Computed values

Compound & Space group & Method & Bulk modulus B [GPa] & observed \\
\hline
ScZr3N3 & Cm & PBEsol & 196 & - \\
LiTi2N3 & Cmcm & r2SCAN & 143 & - \\
Sc2Mo7Ni & P4/mmm & r2SCAN & 191 & - \\
Zn2Al2SbAsTe2 & P2_1 & r2SCAN & 56 & - \\
Sr2Pd9Sb3 & C2/c & r2SCAN & 96 & - \\
Ge4SiO4TeSe5 & C222_1 & r2SCAN & 10 & - \\
Pb2ZnMoO6 & Imm2 & r2SCAN+U & 61 & - \\
Sn3SbAs2 & I4/mmm & r2SCAN+rVV10 & 67 & - \\
Ga8Te7Se5 & Pm & r2SCAN+rVV10 & 26 & - \\
AsOCl & P212121 & r2SCAN+D4 & 11 & - \\
NaDy2TaO6 & R3 & r2SCAN+rVV10 & 142 & - \\
K2NaSb & F-43m & r2SCAN+rVV10 & 19 & - \\
Pd6AuSb & Fm-3m & r2SCAN & 172 & - \\
Mg2TiO3 & P-1 & r2SCAN & 172 & - \\
layered LiCoO2 & - & r2SCAN+U & 164 & bulk modulus 141 GPa (layered rhombohedral (O3), powder, 300 K, high-pressure synchrotron XRD) \\
YBiTe & P4/nmm & r2SCAN+rVV10 & 63 & - \\